| Compound | Space group | System | Theory | Volume [Å³ per atom] | measured |
|---|---|---|---|---|---|
| A15 Mo3Pt | Pm-3n | at 5 GPa | AM05 | 15.0 | Mo3Pt (Pm-3n) at ambient pressure: volume 15.50 Å³/atom (diffraction) |